1. AlNi2Ti (space group P63/mmc), Ti_Ni^{×} defect, 32-atom cell: mBEEF density of electronic states g(E) within roughly 0.4 eV on either side of the Fermi level 0.679 states/eV per atom
2. Ga4In2P3As3 (space group P1): HSEsol computed largest energy gap near the Fermi level 0.960 eV, computed occupied-unoccupied gap 0.960 eV
3. W (space group Im-3m), Pt substituting for W, 1 in 32: r²SCAN lattice parameter a 3.168 Å, average bond length at the dopant site (8 nearest neighbors) 2.779 Å, change in average atomic volume -0.034 %
4. RhFeSe2 (space group P-4m2), Te_Se defect, 6.25% Te: r2SCAN+D3(BJ) (remark: doubtful: the cells may be in different spin or electronic states, so their differences needn't come from the stated change) total magnetization of the cell 27.1 Bohr magnetons
5. Ni6MgGe6 (space group P6/mmm), (10-11) slab, 11.4 Å film: vdW-DF3-opt1 work function Φ 4.09 eV
6. cubic Laves phase Co2Ti, Ge_Co defect, 1 in 16: r2SCAN+rVV10 energy of substitution -1.12 eV
7. Bi3Hg4Ba4K4Sb (space group P-43m): r2SCAN+D3(BJ) (remark: doubtful: it includes the strain energy of another functional's geometry) energy of mixing ΔE_mix (reference states: KBaHgBi and KBaHgSb, both in space group F-43m) 0.062 meV atom⁻¹
8. ZnCuCsSe2 (space group Cmme), V_Zn^{×} defect, 30-atom cell: HSE06 (remark: doubtful: the run may have ended in a false, metastable or unconverged electronic or spin state) computed largest energy gap near the Fermi level 1.980 eV, computed occupied-unoccupied gap 0.660 eV
9. HgZnAs4 (space group F222): PBEsol V/N 23.0 Å³/atom
10. IrLaSiN (space group P4/nmm), P_N defect, 1 in 8: MACE-MPA-0 (machine-learned potential) energy of substitution 0.88 eV
11. Nb2AlLuO8 (space group P1), Hf_Nb defect (6-fold site), 1 in 6: N12 (remark: doubtful: it includes the strain energy of another functional's geometry) energy of substitution 0.30 eV
12. RuBiSb (space group P21/c): SCAN+rVV10 (remark: doubtful: it includes the strain energy of another functional's geometry) enthalpy of formation -0.10 eV per atom
13. Sn3Si5 (space group Fmm2), P substituting for Si (site 3 of 3), 1 in 20: r²SCAN lattice parameter a 8.261 Å, lattice parameter b 8.312 Å, lattice constant c 11.65 Å, average bond length at the dopant site (4 nearest neighbors) 2.474 Å, change in average atomic volume -0.319 %
14. Ba3SrTa2O9 (space group P63/m), Cl substituting for O (5-fold site), 1 in 18: HSE06 average bond length at the dopant site (2 nearest neighbors) 3.065 Å, change in average atomic volume 2.479 %
15. MoTa7 (space group R-3m): r²SCAN lattice parameter a 4.631 Å, lattice constant c 22.86 Å, D_calc 15.99 g/cc, mean distance to the closest neighbouring atom 2.810 Å, minimum interatomic distance 2.796 Å
16. GaKSb4 (space group Pnma), Al_Ga defect, 1 in 8: LDA (remark: doubtful: it includes the strain energy of another functional's geometry) energy of substitution -0.03 eV
17. Cu2AuPd2 (space group C2/m), (001) slab, 4.3 Å film: WC density of electronic states g(E) within roughly 0.2 eV on either side of the Fermi level 0.541 states/eV per atom
18. Ir3Zr5 (space group P63/mcm), Au_Ir defect, 8.33% Au: BLYP density of electronic states g(E) within roughly 0.4 eV on either side of the Fermi level 0.913 states/eV per atom
19. wolframite nickel(II) tungstate: M06-2X (remark: not the ground state) computed largest energy gap near the Fermi level 7.263 eV, computed occupied-unoccupied gap 7.263 eV, largest single-site spin moment (m_max) 1.792 Bohr magnetons; vs measured: band gap 2.97 eV (wolframite), ordered moment 2.25 μB (single crystal, for Ni, single-crystal neutron diffraction)
20. Mo2Mn2VCo (space group C2/m): PBEsol computed E_g 0.00 eV
21. Sn2Ti6O (space group P-3m1): r2SCAN-L density of electronic states g(E) within roughly 0.4 eV on either side of the Fermi level 0.991 states/eV per atom
22. Mg4CaBa5 (space group P4/mmm): PBEsol enthalpy of formation -0.05 eV per atom
23. NiFe5, (010)-oriented slab, about 15 Å thick ({110} on the underlying cubic axes): PBEsol (remark: not the ground state; doubtful) computed E_g 0.00 eV
24. InBi2S4I (space group C2/m), (010) slab, 5.9 Å film: r²SCAN VBM depth below vacuum 5.74 eV